We ran rev-vdW-DF2 on NiGeOS (space group P4/nmm) and found that its mean atomic volume is 17.3 A^3/atom. We ran HSE06 on Co2ZrEr (space group Fm-3m) and found that its mean atomic volume is 18.1 A^3/atom. We ran PET-MAD-S 1.6 (machine-learned potential) on rock-salt TiC (space group Fm-3m) and found that its mean atomic volume is 10.3 A^3/atom. Experiment gives TiC (Fm-3m) a volume of 10.13 Å³/atom (diffraction). When PtNi8CuSn2 (space group P3m1) is calculated with PET-OMat-S (machine-learned potential), the mean atomic volume is 12.8 A^3/atom. We ran SevenNet-0 (machine-learned potential) on CrTi2NbN4 (space group R3m) and found that its mean atomic volume is 9.9 A^3/atom. When B6PBi3Sb2 (space group P3m1) is calculated with r2SCAN, the mean atomic volume is 18.3 A^3/atom. We ran SCAN on ordered In0.5Al0.5P0.5As0.5 (space group P3m1) and found that its mean atomic volume is 24.1 A^3/atom. When tungsten (W) (space group I4/mmm) is calculated with HSEsol, the mean atomic volume is 15.9 A^3/atom. In experiments on W (Im-3m), the volume is 15.85 Å³/atom (298 K, diffraction). When SnBeLi2Se4 (space group I-4) (under an applied pressure of 0.5 GPa) is calculated with PET-MAD-S 1.6 (machine-learned potential), the mean atomic volume is 22.9 A^3/atom. When ZnCd2Mg3Te6 (space group P-4m2) (+1% [001] uniaxial strain) is calculated with HSE06, the mean atomic volume is 33.5 A^3/atom. When dinickel nitride (Ni2N) (space group P42/mnm) is calculated with r2SCAN, the mean atomic volume is 9.6 A^3/atom. When ordered In0.5Ga0.5BAs2 (space group Cm) (under an applied pressure of 5 GPa) is calculated with r2SCAN, the mean atomic volume is 18.1 A^3/atom. We ran rev-vdW-DF2 on Pb2SeBr2 (space group R-3m) (-1.2% [1-100] uniaxial strain) and found that its mean atomic volume is 32.7 A^3/atom. When PbFeBa2O6 (space group Fm-3m) (under an applied pressure of 6 GPa) is calculated with TM (remark: not the ground state), the mean atomic volume is 13.4 A^3/atom. When Pt3CuSi6 (space group R-3m) is calculated with r2SCAN, the mean atomic volume is 15.8 A^3/atom. When Sr4PBiS (space group I4mm) (under an applied pressure of 3 GPa) is calculated with HSE06, the mean atomic volume is 32.8 A^3/atom. When Mg5SSeTe3 (space group R3m) (-1.2% uniaxial strain along [1-100]) is calculated with r2SCAN, the mean atomic volume is 29.6 A^3/atom. We ran PBEsol on Sn4CuPdNi2 (space group P-3m1) and found that its mean atomic volume is 17.8 A^3/atom. We ran r2SCAN+D4 on C10H24Cu2N4O8 (space group P-1) (at 1 GPa) (remark: not the ground state) and found that its mean atomic volume is 7.9 A^3/atom. When C10H24Cu2N4O8 (P-1) at ambient pressure is measured, the volume is 8.57 Å³/atom (123 K, diffraction). When Cs2TaOBr5 (space group I4mm) (at 1.5 GPa) is calculated with r2SCAN, the mean atomic volume is 31.6 A^3/atom. We ran r2SCAN+D3(BJ) on C6H10S2 (space group P21/c) (+0.75% equibiaxial strain in (001)) and found that its mean atomic volume is 10.6 A^3/atom. When BeZn3Se4 (space group P-43m) (+1.5% uniaxial strain along [001]) is calculated with HSE06, the mean atomic volume is 21.6 A^3/atom. We ran vdW-DF-cx on Zr3MgAs (space group Pm-3m) and found that its mean atomic volume is 25.2 A^3/atom. When rutile tantalum dioxide is calculated with SevenNet-0 (machine-learned potential), the mean atomic volume is 12.0 A^3/atom. In experiments on TaO2 (I41/a), the volume is 11.31 Å³/atom (diffraction). We ran r2SCAN on BiGaCdSe (space group R3m) and found that its mean atomic volume is 30.4 A^3/atom. When Hf2Si6C7Ge (space group R3m) is calculated with PBEsol, the mean atomic volume is 12.6 A^3/atom. When FeMnO3 (space group P21/m) (at 12 GPa) is calculated with PBEsol, the mean atomic volume is 9.3 A^3/atom. When strontium pyrotantalate (Sr2Ta2O7) (space group Cmc21) is calculated with r2SCAN, the mean atomic volume is 14.1 A^3/atom. As measured, it has a volume of 13.84 Å³/atom (diffraction). When Co5USi3 (space group P4/mmm) (+2.25% equibiaxial strain in (001)) is calculated with r2SCAN (remark: doubtful), the mean atomic volume is 13.3 A^3/atom. When Ti4Ge3O (space group Cmmm) is calculated with MACE-MPA-0 (machine-learned potential) (remark: doubtful: it relaxed to a cell whose proportions differ from the given one's by over 8%), the mean atomic volume is 15.5 A^3/atom. When In2YRbCl6 (space group R3) is calculated with PBEsol, the mean atomic volume is 33.4 A^3/atom. We ran HSE12s on Al5CoRu5Nb (space group I-4m2) (under an applied pressure of 3 GPa) and found that its mean atomic volume is 13.0 A^3/atom.